Computed values

the (100) tetragonal SrCdGeTe4 surface (P-42m) (4.2 Å thick film) was studied in GGA-PBE, where its valence band maximum below the vacuum level equals 5.26 eV. Within PBE+D3(BJ), a sheet of NbSe2 (P63/mmc) (4 layers) is found to have a cleaving energy of 0.68 J m-2. Within r2SCAN meta-GGA, the (11-20) trigonal GaAlP2 surface (P3m1) (5.8 Å thick film) (remark: doubtful: it includes the strain energy of another functional's geometry) is found to have a γ_surf of 0.93 J m-2. Within BLYP+D3(BJ)+SOC, cubic Cd4TeSe3 (P-43m) is found to have a ΔE_mix vs. F-43m CdTe and F-43m CdSe of 9.023 meV atom⁻¹. Within AM05, rhombohedral InAlAsSb (R3m) is found to have an electronic density of states near the Fermi level (within about 0.4 eV) of 0.423 states/eV per atom. α-NaAlO2 (R-3m) was studied in GGA-PBE, where its unit cell dimension a equals 2.899 Å and its c equals 16.08 Å. Experimentally, NaAlO2 (R-3m) has a = 2.868, c = 15.88 Å (α-NaFeO2 type, high-pressure form, synthesised at 110 kbar and 900 C). orthorhombic Mg2Ge2C2SeS (Fmm2) was studied in GGA-PBEsol, where its ΔE_mix vs. Pmm2 MgGeCS and Pmm2 MgGeCSe equals 2.754 meV atom⁻¹. Within r2SCAN meta-GGA, YIn2Ga3N6 (P31m) is found to have a calculated band gap Eg of 1.43 eV. Within r2SCAN meta-GGA, the (0001) rhombohedral Nb2WMo2 surface (R-3m) (9.2 Å thick film) (remark: doubtful: it includes the strain energy of another functional's geometry) is found to have a γ_surf of 3.41 J m-2. monoclinic Mg2Zn3Cd3O8 (Pm) was studied in GGA-PBEsol, where its average volume per atom equals 13.4 Å^3/atom. the (100) monoclinic YScInN3 surface (C2/m) (14.7 Å thick film) was studied in GGA-PBEsol, where its valence band maximum below the vacuum level equals 3.24 eV. A neutral V_Ga center (next to 4 As) in trigonal InGaAsSb (P3m1) (32 atoms/cell) was studied in SCAN (remark: doubtful: the moment doesn't fit the electron count, so bands are partly filled on this k-mesh), where its net magnetic moment of the simulation cell (spin only) equals 0.778 Bohr magnetons and its maximum local spin moment equals 0.185 Bohr magnetons. the (010) monoclinic SiGe2N4 surface (P21/m) (6.0 Å thick film) was studied in PBE0@PBE, where its calculated band gap Eg equals 3.34 eV. Within GGA-PBE, a neutral Ge vacancy (next to 3 Fe and 6 Hf) in HfFeGe (P31m) (27-atom cell) (remark: doubtful) is found to have an electronic density of states near the Fermi level (within about 0.4 eV) of 0.752 states/eV per atom, a DOS spin polarization near EF of -8.62 %, a net magnetic moment of the simulation cell (spin only) of 1.768 Bohr magnetons and a maximum local spin moment of 1.127 Bohr magnetons. A F_O center in sinoite (disilicon dinitride oxide) (on 1 of 6 sublattice sites) was studied in SevenNet-0 (machine-learned potential), where its substitutional energy equals 1.70 eV. the (001) orthorhombic MoFe2B4 surface (Immm) (18.8 Å thick film) was studied in GGA-PBEsol, where its electronic density of states near the Fermi level (within about 0.2 eV) equals 0.510 states/eV per atom, its DOS spin polarization near EF equals -53.91 % and its maximum local spin moment equals 1.639 Bohr magnetons. Within r2SCAN meta-GGA, the (100) orthorhombic CoNi2Si6 surface (Immm) (5.7 Å thick film) is found to have an average distance from each atom to its closest neighbor of 2.288 Å, a film thickness t from the outermost nuclear positions of 3.827 Å and a separation of the closest pair of atoms of 2.255 Å. Within r2SCAN+D3(BJ), a sheet of 3R-molybdenum disulfide (4-layer-thick film) (remark: doubtful) is found to have a valence band maximum below the vacuum level of 5.36 eV. In experiments on MoS2 (2H monolayer, P63/mmc), the ionisation energy is 6.02 eV (monolayer, UPS). Within DFT-LDA, the (100) tetragonal VCoCu surface (I4mm) (7.5 Å thick film) is found to have an electronic density of states near the Fermi level (within about 0.2 eV) of 1.280 states/eV per atom, a DOS spin polarization near EF of -2.79 % and a maximum local spin moment of 1.195 Bohr magnetons. Within PET-OMat-S (machine-learned potential), monoclinic IrCu5 (C2/m) is found to have an average volume per atom of 12.4 Å^3/atom. tetragonal silver(II) oxide (P42/mmc) was studied in GGA-PBEsol, where its unit cell dimension a equals 3.227 Å, its c equals 5.477 Å, its theoretical density equals 7.214 g/cc, its average distance from each atom to its closest neighbor equals 2.116 Å and its separation of the closest pair of atoms equals 2.116 Å. Experiment gives AgO (P21/c) a density of 7.44 g/cm³ (293 K). Within PW91, a Pt_Co center in rhombohedral Nb2MnCoSb2 (R3m) (on 1 of 4 sublattice sites) (remark: doubtful: it includes the strain energy of another functional's geometry) is found to have a substitutional energy of 0.14 eV. trigonal Hg3Mg3SeS5 (P31m) was studied in DFT-LDA, where its electron band mass equals 0.07 m_0. Within r2SCAN meta-GGA, a (10-11) film of lithium niobate (ca. 9 Å thick) is found to have a valence band maximum below the vacuum level of 7.61 eV.